{"formula": "palladium bismuth oxide Pd₃Bi₂O₂", "sg": "#166", "xc": "SevenNet-l3i5 (machine-learned potential)", "elastic constant C44 [GPa]": 28.93, "polycrystalline Poisson's ratio ν (Hill average)": 0.384, "longitudinal wave speed cL in a polycrystal [km/s]": 3.463, "transverse sound velocity vt of the polycrystalline aggregate [km/s]": 1.503, "Debye characteristic temperature from elastic data [K]": 189.4}
{"formula": "Hg₃S₂Se", "sg": "#119", "case": "lattice parameters set to Cd₃S₂Se values", "xc": "GGA-PBEsol", "remark": "doubtful", "elastic constant C44 [GPa]": 18.99, "polycrystalline Poisson's ratio ν (Hill average)": 0.409, "longitudinal wave speed cL in a polycrystal [km/s]": 3.216, "transverse sound velocity vt of the polycrystalline aggregate [km/s]": 1.259, "Debye characteristic temperature from elastic data [K]": 143.6}
{"formula": "HfNbCN", "sg": "#123", "xc": "PET-MAD-S 1.6 (machine-learned potential)", "elastic constant C44 [GPa]": 103.2}
{"formula": "CsAu3SbCl", "sg": "P3m1", "xc": "PET-MAD-S 1.6+D3(BJ) (machine-learned potential)", "remark": "doubtful: it relaxed to a cell whose proportions differ from the given one's by over 8%", "elastic constant C44 [GPa]": 8.63}
{"formula": "Cd2Zn2S3Se", "sg": "R3m", "xc": "SevenNet-0+D3(BJ) (machine-learned potential)", "elastic constant C44 [GPa]": 13.20, "polycrystalline Poisson's ratio ν (Hill average)": 0.375, "longitudinal wave speed cL in a polycrystal [km/s]": 4.248, "transverse sound velocity vt of the polycrystalline aggregate [km/s]": 1.900, "Debye characteristic temperature from elastic data [K]": 224.5}
{"formula": "strontium hafnium tin oxide Sr₃HfSn₂O₉", "sg": "#123", "xc": "SevenNet-0 (machine-learned potential)", "elastic constant C44 [GPa]": 73.14}
{"formula": "scandium indium gallium oxide ScInGa₂O₆", "sg": "#146", "xc": "SevenNet-l3i5+D3(BJ) (machine-learned potential)", "elastic constant C44 [GPa]": 63.70, "polycrystalline Poisson's ratio ν (Hill average)": 0.317, "longitudinal wave speed cL in a polycrystal [km/s]": 6.607, "transverse sound velocity vt of the polycrystalline aggregate [km/s]": 3.418, "Debye characteristic temperature from elastic data [K]": 511.9}
{"formula": "manganese nickel gallium nitride Mn₂NiGaN", "sg": "#123", "xc": "SevenNet-l3i5 (machine-learned potential)", "elastic constant C44 [GPa]": 32.75}
{"formula": "MgZn₄Se₃Te₂", "sg": "#160", "xc": "PET-OMat-S (machine-learned potential)", "elastic constant C44 [GPa]": 17.13, "polycrystalline Poisson's ratio ν (Hill average)": 0.308, "longitudinal wave speed cL in a polycrystal [km/s]": 3.921, "transverse sound velocity vt of the polycrystalline aggregate [km/s]": 2.064, "Debye characteristic temperature from elastic data [K]": 229.9}
{"formula": "Co-Pt-Ni compound Co₂PtNi₉", "sg": "#123", "xc": "MACE-MPA-0 (machine-learned potential)", "elastic constant C44 [GPa]": 134.1, "polycrystalline Poisson's ratio ν (Hill average)": 0.300, "longitudinal wave speed cL in a polycrystal [km/s]": 5.928, "transverse sound velocity vt of the polycrystalline aggregate [km/s]": 3.170, "Debye characteristic temperature from elastic data [K]": 468.4}
{"formula": "gallium aluminum nitride GaAl₂N₃", "sg": "#156", "xc": "PET-MAD-S 1.6 (machine-learned potential)", "elastic constant C44 [GPa]": 107.0}
{"formula": "InGaAl2O6", "sg": "R3", "xc": "SevenNet-0 (machine-learned potential)", "elastic constant C44 [GPa]": 72.84, "polycrystalline Poisson's ratio ν (Hill average)": 0.310, "longitudinal wave speed cL in a polycrystal [km/s]": 7.426, "transverse sound velocity vt of the polycrystalline aggregate [km/s]": 3.898, "Debye characteristic temperature from elastic data [K]": 600.4}
{"formula": "Co-Fe-Zn compound Co₂FeZn", "sg": "#123", "xc": "MACE-MPA-0 (machine-learned potential)", "elastic constant C44 [GPa]": 119.2, "polycrystalline Poisson's ratio ν (Hill average)": 0.284, "longitudinal wave speed cL in a polycrystal [km/s]": 5.827, "transverse sound velocity vt of the polycrystalline aggregate [km/s]": 3.201, "Debye characteristic temperature from elastic data [K]": 464.8}
{"formula": "B2 NiAl", "sg": "Pm-3m", "xc": "GGA-PBE", "elastic constant C44 [GPa]": 118.5, "polycrystalline Poisson's ratio ν (Hill average)": 0.300, "longitudinal wave speed cL in a polycrystal [km/s]": 6.550, "transverse sound velocity vt of the polycrystalline aggregate [km/s]": 3.499, "Debye characteristic temperature from elastic data [K]": 506.6, "measured": "C44 116.8 GPa (single crystal), Poisson's ratio 0.313 (298 K)"}
{"formula": "LuOBiS₂", "sg": "#129", "xc": "MACE-MPA-0+D3(BJ) (machine-learned potential)", "elastic constant C44 [GPa]": 7.28, "polycrystalline Poisson's ratio ν (Hill average)": 0.344}
{"formula": "PdFeCo3Ni3", "sg": "P4mm", "xc": "PET-OMat-S (machine-learned potential)", "elastic constant C44 [GPa]": 108.1, "polycrystalline Poisson's ratio ν (Hill average)": 0.313, "longitudinal wave speed cL in a polycrystal [km/s]": 5.566, "transverse sound velocity vt of the polycrystalline aggregate [km/s]": 2.903, "Debye characteristic temperature from elastic data [K]": 427.9}
{"formula": "rutile NbO2", "sg": "P42/mnm", "xc": "SevenNet-0 (machine-learned potential)", "elastic constant C44 [GPa]": 59.55}
{"formula": "C₄Si", "sg": "#166", "xc": "PET-OMat-S (machine-learned potential)", "elastic constant C44 [GPa]": 239.9, "polycrystalline Poisson's ratio ν (Hill average)": 0.147, "empirical Vickers hardness estimate [GPa]": 38.92, "longitudinal wave speed cL in a polycrystal [km/s]": 13.73, "transverse sound velocity vt of the polycrystalline aggregate [km/s]": 8.829, "Debye characteristic temperature from elastic data [K]": 1465}
{"formula": "Mn-Fe-Co-Ni compound MnFeCoNi", "sg": "#156", "xc": "MACE-MPA-0 (machine-learned potential)", "elastic constant C44 [GPa]": 61.35, "polycrystalline Poisson's ratio ν (Hill average)": 0.306, "longitudinal wave speed cL in a polycrystal [km/s]": 5.650, "transverse sound velocity vt of the polycrystalline aggregate [km/s]": 2.987, "Debye characteristic temperature from elastic data [K]": 446.7, "measured": "MnFeCoNi (Fm-3m): Poisson's ratio 0.22 (polycrystal)"}
{"formula": "ZnSiTe₃", "sg": "#161", "xc": "WC", "elastic constant C44 [GPa]": 10.39}
{"formula": "In2ScAlN4", "sg": "P3m1", "case": "on the lattice of In2GaAlN4", "xc": "PET-MAD-S 1.6 (machine-learned potential)", "elastic constant C44 [GPa]": 44.17}
{"formula": "cesium platinum palladium carbide Cs₄PtPdC₄", "sg": "#164", "xc": "PET-OMat-S (machine-learned potential)", "elastic constant C44 [GPa]": 4.53}
{"formula": "Mn-Fe-Pb compound MnFePb₄", "sg": "#97", "xc": "MACE-MPA-0 (machine-learned potential)", "elastic constant C44 [GPa]": 15.48, "polycrystalline Poisson's ratio ν (Hill average)": 0.339, "longitudinal wave speed cL in a polycrystal [km/s]": 2.675, "transverse sound velocity vt of the polycrystalline aggregate [km/s]": 1.321, "Debye characteristic temperature from elastic data [K]": 154.2}
{"formula": "AuNbCGe", "sg": "#160", "xc": "PET-MAD-S 1.6 (machine-learned potential)", "elastic constant C44 [GPa]": 7.56, "polycrystalline Poisson's ratio ν (Hill average)": 0.427, "longitudinal wave speed cL in a polycrystal [km/s]": 4.130, "transverse sound velocity vt of the polycrystalline aggregate [km/s]": 1.476, "Debye characteristic temperature from elastic data [K]": 191.1}
{"formula": "Cu6S5Te", "sg": "P3m1", "xc": "PET-OMat-S (machine-learned potential)", "elastic constant C44 [GPa]": 12.79}
{"formula": "Cu-Au compound Cu₃Au₅", "sg": "#139", "xc": "EAM (force field)", "elastic constant C44 [GPa]": 68.13, "polycrystalline Poisson's ratio ν (Hill average)": 0.404, "longitudinal wave speed cL in a polycrystal [km/s]": 4.034, "transverse sound velocity vt of the polycrystalline aggregate [km/s]": 1.623, "Debye characteristic temperature from elastic data [K]": 223.7}
{"formula": "ordered Sn₀.₃Ge₀.₆Si₀.₁", "sg": "#160", "xc": "MACE-MPA-0 (machine-learned potential)", "elastic constant C44 [GPa]": 22.44}
{"formula": "lithium hafnium tungsten oxide Li₂HfWO₆", "sg": "#146", "xc": "SevenNet-0 (machine-learned potential)", "elastic constant C44 [GPa]": 87.25, "polycrystalline Poisson's ratio ν (Hill average)": 0.244, "longitudinal wave speed cL in a polycrystal [km/s]": 5.559, "transverse sound velocity vt of the polycrystalline aggregate [km/s]": 3.237, "Debye characteristic temperature from elastic data [K]": 479.8}
{"formula": "Fe-Pd compound Fe₂Pd", "sg": "#187", "xc": "SevenNet-l3i5 (machine-learned potential)", "elastic constant C44 [GPa]": 48.68, "polycrystalline Poisson's ratio ν (Hill average)": 0.372, "longitudinal wave speed cL in a polycrystal [km/s]": 5.198, "transverse sound velocity vt of the polycrystalline aggregate [km/s]": 2.347, "Debye characteristic temperature from elastic data [K]": 330.8}
{"formula": "ordered GaP₀.₅As₀.₅", "sg": "#156", "case": "lattice parameters set to In₂PAs values", "xc": "PET-OMat-S+D3(BJ) (machine-learned potential)", "elastic constant C44 [GPa]": 29.71, "polycrystalline Poisson's ratio ν (Hill average)": -0.041, "longitudinal wave speed cL in a polycrystal [km/s]": 4.072, "transverse sound velocity vt of the polycrystalline aggregate [km/s]": 2.935, "Debye characteristic temperature from elastic data [K]": 314.7}
{"formula": "metallic silver", "xc": "r²SCAN", "elastic constant C44 [GPa]": 45.45, "polycrystalline Poisson's ratio ν (Hill average)": 0.370, "longitudinal wave speed cL in a polycrystal [km/s]": 3.728, "transverse sound velocity vt of the polycrystalline aggregate [km/s]": 1.695, "Debye characteristic temperature from elastic data [K]": 220.0, "measured": "C44 45.5 GPa (single crystal, 298 K), Poisson's ratio 0.369 (300 K), longitudinal speed of sound 3.6 km/s (isotropic), transverse speed of sound 1.677 km/s (298 K), Debye temperature 227 K (from the heat capacity)"}
{"formula": "MoSb", "sg": "Pm-3m", "xc": "revPBE", "elastic constant C44 [GPa]": 76.21, "polycrystalline Poisson's ratio ν (Hill average)": 0.284, "longitudinal wave speed cL in a polycrystal [km/s]": 5.182, "transverse sound velocity vt of the polycrystalline aggregate [km/s]": 2.845, "Debye characteristic temperature from elastic data [K]": 354.1}